First-principles data

Calculations on Cu$_2$GaBTe$_4$ (space group I$\bar{4}$2m) with r2SCAN+rVV10 yield an incompressibility of 67 GPa. Calculations on a neutral vacant Co site (Vac$_\text{Co}$) in CoRuAl$_2$ (space group Fm$\bar{3}$m) (Co-rich growth conditions) with DFT-r2SCAN yield an E$_{form}$ of 1.47 eV. With DFT-r2SCAN, we obtain for Ni$_7$Cu$_5$ (space group P6$_3$) a crystal density of 9.27 g/cm^3, a formation energy with respect to competing phases of 41 meV atom⁻¹, a cohesive energy per atom of 4.30 eV per atom and a Fermi-level density of states of 0.81 per eV per atom. With r2SCAN+rVV10, we obtain for Ir$_2$Si$_3$S$_3$ (space group R$\bar{3}$) a magnetic moment of 0.00 μB/atom. Calculations on Rb$_2$GeW$_3$O$_{12}$ (space group P4$_3$32) with DFT-r2SCAN yield a crystal density of 6.33 g/cm^3, a formation energy with respect to competing phases of -11 meV atom⁻¹ and a cohesive energy per atom of 5.82 eV per atom. With r2SCAN+rVV10, we obtain for CsNd$_8$Co$_8$Si$_8$ (space group Cmmm) an atomic volume of 24.0 Å³/atom. With DFT-r2SCAN, we obtain for Zr$_3$TiC$_2$N$_2$ (space group R$\bar{3}$m) a crystal density of 6.53 g/cm^3, a formation energy with respect to competing phases of 55 meV atom⁻¹, a cohesive energy per atom of 7.29 eV per atom and a Fermi-level density of states of 0.26 per eV per atom. With DFT-r2SCAN, we obtain for ScTaMnCo$_3$ (space group R3m) an enthalpy of formation of -0.16 eV per atom. With r2SCAN+U, scaled to measurement, we obtain for MgHfBr$_6$ (space group P$\bar{3}$1c) a Mn²⁺ emission energy (r2SCAN+U) of 1.90 eV. With G0W0 from r2SCAN, before the exciton, we obtain for scandium aluminate perovskite (space group Pnma) a calculated QP gap E$_g$ (G₀W₀, no e–h interaction) of 7.66 eV. With DFT-r2SCAN, we obtain for Bi2MgCd2Br12 (space group P-31m) an atomic volume of 33.0 Å³/atom. Calculations on Ag$_3$Ru$_2$Sb(SO$_4$)$_6$ (space group C2) with r2SCAN+U yield a maximum on-site magnetic moment of 0.67 μB, a net magnetization of 0.00 T and a magnetic energy difference ΔE = E$_{other}$ − E$_{FM}$ (lowest-energy other order) of -3 meV per magnetic atom. Calculations on sodium metaphosphate (space group C2/c) with DFT-r2SCAN yield a magnetic moment of 0.00 μB/atom. Calculations on a (10$\bar{1}$0) slab of Ta$_3$Au$_2$C$_2$ (space group P$\bar{3}$m1) with DFT-r2SCAN (remark: on (10−10), O next to Ta, H to Au and Ta) yield a dissociation barrier of adsorbed H$_2$O (r2SCAN) of 0.31 eV and an E$_{TS}$ for H$_2$O dissociation in r2SCAN of -0.67 eV. Calculations on La$_2$ThScNi$_4$ (space group Pm) with DFT-r2SCAN yield an enthalpy of formation of -0.35 eV per atom. Calculations on Ru$_2$Al$_3$ (space group I4/mmm) with DFT-r2SCAN yield an incompressibility of 195 GPa. Calculations on Sn4B2O11 (space group P2) with DFT-r2SCAN yield an atomic volume of 11.5 Å³/atom. With DFT-r2SCAN, we obtain for lithium gallium sulfide (space group I$\bar{4}$2d) an electron density-of-states effective mass of 0.39 m_e, a density of states effective mass of holes m$_{dh}$ of 0.95 m_e, a minimum interband spacing to the next-higher band over near-edge electron states of 0.27 eV, a m*$_e$ along the lightest axis of 0.40 m_e, a largest principal value of the conduction-band effective mass tensor of 0.41 m_e and an abs(E$_c$↑ − E$_c$↓) of 0.00 eV. With DFT-r2SCAN, we obtain for lanthanum fluorocarbonate (space group P$\bar{6}$2c) a magnetic moment of 0.00 μB/atom. Calculations on Ca$_2$Cd$_2$As$_2$S (space group R$\bar{3}$m) with r2SCAN+rVV10 yield a magnetic moment of 0.00 μB/atom. With r2SCAN+rVV10, we obtain for PbICl (space group Pnma) a crystal density of 6.79 g/cm^3, a formation energy with respect to competing phases of -6 meV atom⁻¹ and a cohesive energy per atom of 3.06 eV per atom. With an estimate of Ce³⁺'s light (PBEsol ΔSCF and a learned potential's force constants), we obtain for Rb$_2$CaH$_2$F$_2$ (space group I4/mmm) an estimated ΔE$_{Stokes}$(Ce³⁺) of 0.29 eV and an estimated FWHM of each of the two Ce³⁺ emission bands at 300 K of 263 meV. With r2SCAN+U, we obtain for LuBi3O6 (space group P21/m) an enthalpy of formation of -1.94 eV per atom. Calculations on Mg10Cd4SnTe16 (space group Pma2) with DFT-HSE06 yield a calculated bandgap of 1.83 eV. Calculations on Li$_2$CaMg$_2$GeTe$_2$ (space group R$\bar{3}$m) with r2SCAN+rVV10 yield an atomic volume of 24.5 Å³/atom. Calculations on Zn$_3$Be$_4$O$_7$ (space group P2$_1$) with an optimally tuned hybrid (PBE-based, with a spin-orbit correction) yield an excess of the minimum direct energy gap over E$_g$ as predicted by the optimally tuned hybrid of 0.00 eV. With DFT-r2SCAN, we obtain for Ba4BeO5 (space group P21) a magnetic moment of 0.00 μB/atom. With DFT-r2SCAN, we obtain for Ba4Sc2Hf2O11 (space group I4/mmm) a crystal density of 6.71 g/cm^3, a formation energy with respect to competing phases of 28 meV atom⁻¹ and a cohesive energy per atom of 6.70 eV per atom. With DFT-r2SCAN, we obtain for RbKPdTeO5 (space group Pmmn) a magnetic moment of 0.00 μB/atom. With DFT-r2SCAN, we obtain for a (111) slab of MnIrB$_2$ (space group Amm2) a surface energy σ of 1.43 J/m^2. With an optimally tuned hybrid with spin-orbit coupling, we obtain for Li$_2$Mg$_3$ZrO$_6$ (space group C2/m) a calculated bandgap of 7.60 eV. With DFT-r2SCAN, we obtain for the (110) surface of Zn15Sn8GeSi8As32 (space group P-4) a surface energy σ of 0.63 J/m^2.